Computed values

1. Cu3AsS4 (space group P-43m): hybrid DFT (HSE06) average volume per atom 18.4 Å³/atom [measured: Cu3AsS4 (Pmn21): volume = 18.27 Å³/atom (diffraction)]
2. monoclinic Y₅TaN₆ (yttrium tantalum nitride) (space group No. 15): DFT (r2SCAN) surface energy γ of the lowest-energy face in its most stable termination 1.39 J m-2
3. hexagonal Hf₄P₃N₂ (space group No. 194): DFT (r2SCAN) magnetic moment 0.00 μ_B/atom
4. monoclinic arsenic pentoxide (space group No. 15): hybrid DFT (HSE06) magnetic moment 0.00 μ_B/atom